Pd3Au3Sn2 (Pmm2) by SevenNet-l3i5 (machine-learned potential) => lowest optical phonon at the zone centre (negative if imaginary) 27.72 cm⁻¹
In₅AlNAs₅ (Pm) by MACE-MPA-0 (machine-learned potential) => lowest optical phonon at the zone centre (negative if imaginary) -226.6 cm⁻¹
1T-HfSe₂ (P3̄m1), -1.5% equibiaxial strain in (0001) by r2SCAN+rVV10 => lowest optical phonon at the zone centre (negative if imaginary) 104.1 cm⁻¹
ZnSiN₂ (R3m) by PET-OMAD-S+D3(BJ) (machine-learned potential) => lowest optical phonon at the zone centre (negative if imaginary) 177.5 cm⁻¹
MgBa₃Si₈ (Cmmm) by SevenNet-l3i5 (machine-learned potential) => lowest optical phonon at the zone centre (negative if imaginary) -111.3 cm⁻¹
Sn₃Pb₄S₅Se₂ (R3m) by PET-MAD-S 1.6 (machine-learned potential) => lowest optical phonon at the zone centre (negative if imaginary) -29.02 cm⁻¹
InAlAsBi (Pmm2) by PBEsol => lowest optical phonon at the zone centre (negative if imaginary) 33.28 cm⁻¹
Mn₂NF (R3̄m) by MACE-MPA-0 (machine-learned potential) (remark: not the ground state) => lowest optical phonon at the zone centre (negative if imaginary) -131.4 cm⁻¹
TaSe₂, 2D form, uniaxial strain ε_xx = -0.75%, x ∥ shortest lattice vector by PBE => lowest optical phonon at the zone centre (negative if imaginary) 130.6 cm⁻¹
GeO₂ (I4₁/amd) by PBEsol => lowest optical phonon at the zone centre (negative if imaginary) 191.8 cm⁻¹, mean electronic relative permittivity 4.037, long-wavelength refractive index (mean over directions) 2.009, birefringence (extraordinary less ordinary index) 0.014; vs observed: GeO2 (P42/mnm): electronic permittivity = 4.4 (along c); GeO2 (hexagonal, P3121): size of the birefringence = 0.04; GeO2 (quartz, P3121): refractive index = 1.735
Cd2HgSeTe2 (P3m1) by PBE => lowest optical phonon at the zone centre (negative if imaginary) 22.80 cm⁻¹
ZrCoBi (F-43m), -1.5% uniaxial strain along [001], other dimensions held by PBE => lowest optical phonon at the zone centre (negative if imaginary) 172.1 cm⁻¹
SnSi₁₁ (P3m1) by PBEsol => lowest optical phonon at the zone centre (negative if imaginary) 49.98 cm⁻¹
SnPbTe₂ (R3̄m) by MACE-MPA-0 (machine-learned potential) => lowest optical phonon at the zone centre (negative if imaginary) 25.56 cm⁻¹
Ru₂TaPt (Fm3̄m) by PET-OMAD-S (machine-learned potential) => lowest optical phonon at the zone centre (negative if imaginary) 112.2 cm⁻¹
perovskite CdCsF₃ by LDA => lowest optical phonon at the zone centre (negative if imaginary) 82.89 cm⁻¹, mean electronic relative permittivity 2.746, long-wavelength refractive index (mean over directions) 1.657, birefringence (extraordinary less ordinary index) 0.000
TaVSi₂ (Pmmm) by PET-MAD-S 1.6 (machine-learned potential) => lowest optical phonon at the zone centre (negative if imaginary) -140.9 cm⁻¹
SiGe (Ama2), shear strain of +1.5% between the [001] and [010] directions by GFN1-xTB (tight binding) => lowest optical phonon at the zone centre (negative if imaginary) 58.99 cm⁻¹
wurtzite GaP (P6₃mc) by LDA => lowest optical phonon at the zone centre (negative if imaginary) 75.84 cm⁻¹
Ba3HfNb2O9 (P4/mmm) by SevenNet-l3i5 (machine-learned potential) => lowest optical phonon at the zone centre (negative if imaginary) 64.12 cm⁻¹
Sn₃SiC₄ (P4̄3m), -0.75% equibiaxial strain in (001) by PBEsol => lowest optical phonon at the zone centre (negative if imaginary) 137.9 cm⁻¹, mean electronic relative permittivity 9.196, long-wavelength refractive index (mean over directions) 3.033
KMgSb (P4/nmm), on the lattice of KMgBi by PET-OMat-S (machine-learned potential) => lowest optical phonon at the zone centre (negative if imaginary) 72.26 cm⁻¹
ZnSnPSb (I212121) by PBEsol => lowest optical phonon at the zone centre (negative if imaginary) 55.63 cm⁻¹
Ga₃AlBa₄Si₄H₄ (P3m1) by PBEsol => lowest optical phonon at the zone centre (negative if imaginary) 83.40 cm⁻¹
akimotoite (MgSiO₃) (R3̄), +3% equibiaxial strain in (0001) by rigid-ion Morse (force field) => lowest optical phonon at the zone centre (negative if imaginary) 175.8 cm⁻¹
ZnLa₂O₄ (Cmce) by SevenNet-l3i5 (machine-learned potential) => lowest optical phonon at the zone centre (negative if imaginary) -57.73 cm⁻¹
Cd₂SeTe (R3m), (0001)-plane biaxial strain: +2%, cell clamped out of plane by PBE+D3(BJ) => lowest optical phonon at the zone centre (negative if imaginary) 30.31 cm⁻¹
Ga₂In₄P₃As₃ (Cm) by PET-OMat-S (machine-learned potential) => lowest optical phonon at the zone centre (negative if imaginary) 44.19 cm⁻¹
TiZrHf₂N₄ (Cmmm) by PET-OMAD-S (machine-learned potential) => lowest optical phonon at the zone centre (negative if imaginary) 125.8 cm⁻¹
In6P5As (R3) by SevenNet-0 (machine-learned potential) => lowest optical phonon at the zone centre (negative if imaginary) 63.56 cm⁻¹
CsTlI2 (P-3m1) by PBEsol => lowest optical phonon at the zone centre (negative if imaginary) 32.73 cm⁻¹
TiSi (Cmmm) by LDA => lowest optical phonon at the zone centre (negative if imaginary) 136.5 cm⁻¹